With r2SCAN, we obtain for ZrTiSn2O6 (space group R3) a r2SCAN high-frequency relative permittivity of 4.81.
With r2SCAN, we obtain for HgCuPd₆RhRuSc₁₀ (space group #99) a volume of 18 Å³ per atom.
With r2SCAN, we obtain for AlGaNi₈ (space group #38) an elastic shear modulus of 96 GPa and a Young's modulus (Y) of 249 GPa.
Calculations on the Al₁₀Sr₃Si₂(109) surface (space group #139) with r2SCAN yield a work function Φ of 3.8 eV.
With r2SCAN+rVV10, we obtain for the bcc K(110) surface a surface energy γ of 0.1 J/m^2. Measurements on K (bcc, Im-3m) find a mean surface energy of 0.149 J/m².
With r2SCAN+rVV10, we obtain for BaMgSi (space group P4/nmm) a volume of 28 Å³ per atom. In the lab, it shows a volume of 27.88 Å³/atom (diffraction).
Calculations on Th₃Sr₂Si₃C (space group #193) with r2SCAN yield a magnetization M of 0.0 μB/atom.
Calculations on V3WRe5Al (space group P4mm) with r2SCAN yield a D_calc of 15.14 g cm⁻³, a ΔE vs. competing phases of 37 meV atom⁻¹, a cohesion energy of 6.65 eV/atom and a density of states at the Fermi energy of 0.55 per eV per atom.
With r2SCAN, we obtain for LiMn5N6 (space group C2/m) a D_calc of 5.74 g cm⁻³, a ΔE vs. competing phases of -52 meV atom⁻¹, a cohesion energy of 4.50 eV/atom and a density of states at the Fermi energy of 0.22 per eV per atom.
Calculations on NiFeTa₂Ge₂ (space group #11) with r2SCAN yield a D_calc of 12.08 g cm⁻³, a ΔE vs. competing phases of 8 meV atom⁻¹, a cohesion energy of 5.86 eV/atom and a density of states at the Fermi energy of 0.42 per eV per atom.
Calculations on ScZr2Rh2 (space group I4/mmm) with r2SCAN yield an area-averaged γ of the equilibrium crystal shape (ECS) of 1.73 J/m^2, a percentage of total facet area from the dominant form in the equilibrium morphology of 39 %, a Wulff shape flatness of 1, a particle elongation (Gibbs–Wulff construction) of 1, a Wulff crystal sphericity of 0.95 and a formation energy ΔEf for a 5 nm crystallite of -0.535 eV/atom.
Calculations on the Nb₄Ti₄Sc₂NaN₁₁(0001) surface (space group #164) (slab: large) with r2SCAN yield an E_ads of H₂O (r2SCAN) of -1.11 eV.
Calculations on In2Al5N4 (space group P3m1) with r2SCAN yield a magnetization M of 0.0 μB/atom.
With r2SCAN+rVV10, we obtain for Al₃SbI₆ (space group #8) a volume of 38 Å³ per atom.
With r2SCAN, we obtain for Ti₂ScGeN₂ (space group #186) an enthalpy of formation of -1.5 eV/atom.
With r2SCAN, we obtain for VZr₄N (space group #15) a maximum on-site magnetic moment of 1.13 μB, a volume magnetization μ0M of 0.00 T, an absolute DOS spin polarization at EF of 0.00 % and an energy change from FM to the most stable non-FM ordering of -35 meV per magnetic atom.
With r2SCAN+rVV10, we obtain for Ga₂Ca₆As₂Se₅ (space group #194) an elastic shear modulus of 40 GPa and a Young's modulus (Y) of 96 GPa.
Calculations on Y₂CClF (space group #156) with r2SCAN+rVV10 yield an elastic shear modulus of 45 GPa and a Young's modulus (Y) of 113 GPa.
With PBEsol, we obtain for Y4GaTe3 (space group P2/c) an enthalpy of formation of -1.3 eV/atom.
With r2SCAN+rVV10, we obtain for AlGa₂Se₃ (space group #162) a D_calc of 4.50 g cm⁻³, a ΔE vs. competing phases of 38 meV atom⁻¹ and a cohesion energy of 3.70 eV/atom.
With r2SCAN, we obtain for Cu₂Rb₂TeS (space group #71) a volume of 38 Å³ per atom.
With r2SCAN, we obtain for the Zn₉Ir₂Ru(0001) surface (space group #166) a work function Φ of 4.7 eV.
With r2SCAN+rVV10, we obtain for the Rh₃InTe₂S₃(100) surface (space group #19) a surface energy γ of 1.0 J/m^2.
Calculations on MgAg₂P₂S₆ (space group #15) with r2SCAN+rVV10 yield a magnetization M of 0.0 μB/atom.